monoclinic AlIn$_3$NAs$_3$ in Cm by DFT-LDA -> volume 22.6 Å³ per atom
rhombohedral In$_8$As$_5$Sb$_3$ in R3m by r2SCAN meta-GGA (remark: without LO-TO splitting) -> top optical phonon 219 cm⁻¹
rhombohedral Sb$_2$Se$_2$Te in R$\bar{3}$m, [0001] axis strained uniaxially by -2% by DFT-LDA -> energy relative to the unstrained cell 1.607 meV/atom, uniaxial stress, positive in tension -0.931 GPa
RbYLuF7 in Amm2, on the lattice of CsYLuF7 by AK13 -> calculated band gap 8.05 eV
PdC2 in Pa-3 by GGA-PBEsol -> lowest optical phonon at the zone centre (negative if imaginary) 91.82 cm⁻¹
CuAl2 in Cmcm by DFT-LDA -> volume 13.9 Å³ per atom [experiment: CuAl2 (I4/mcm): volume 14.96 Å³/atom (diffraction)]
hexagonal RuTiNbC in P$\bar{6}$m2 by r2SCAN+SOC -> density of states within about 0.2 eV of the Fermi level 0.566 states/eV per atom
monoclinic Ru$_6$AlNb$_2$Ti$_3$ in C2/m by GGA-PBEsol -> energy of formation -0.61 eV per atom
orthorhombic AlNi in Pmmn by BEEF-vdW -> volume 12.6 Å³ per atom [experiment: AlNi (Pm-3m): volume 11.96 Å³/atom (diffraction)]
tetragonal IrMo$_2$Si$_3$ in P4/mmm by rev-vdW-DF2 -> density of states within about 0.2 eV of the Fermi level 0.630 states/eV per atom
trigonal GeHf$_2$C$_3$ in P3m1 by r2SCAN-L -> energy of formation -0.14 eV per atom
TaAu in P4/nmm, +2.4% uniaxial strain along [100] by SCAN -> density of states within about 0.2 eV of the Fermi level 0.700 states/eV per atom, mean Fermi velocity 5.477 10⁵ m/s
trigonal VZrBr$_6$ in P$\bar{3}$1m, pressure: 1.5 GPa by rVV10 -> highest zone-centre vibration of the computed cell 266.6 cm⁻¹, largest spin moment on one atom 2.355 μB
trigonal ZrTi$_2$Sr$_3$O$_9$ in P$\bar{3}$m1, under biaxial strain of +2.4% in the (0001) plane, other dimensions fixed by rigid-ion Morse (force field) -> energy relative to the unstrained cell 17.56 meV/atom, mean in-plane stress, positive in tension 8.652 GPa
tetragonal InGe$_2$Sb in I$\bar{4}$2d by GGA-PBEsol -> volume 28.9 Å³ per atom
CdLa2VO6 in R-3 by HSE06 hybrid DFT -> density 6.815 g/cm³, mean distance to the nearest neighbour 2.047 Å, lattice constant a 5.809 Å, lattice constant c 13.44 Å, mean distance from the Cd site to its 6 nearest neighbours 2.260 Å